First-principles data

crystal  symmetry  experiment  theory  ΔEf [eV/atom]
YZnAl  Imm2  -  DFT (PBEsol)  -0.48
GaSe  F-43m  GaSe (P-6m2): formation enthalpy = -159 kJ/mol (298 K)  r²SCAN-L  -0.21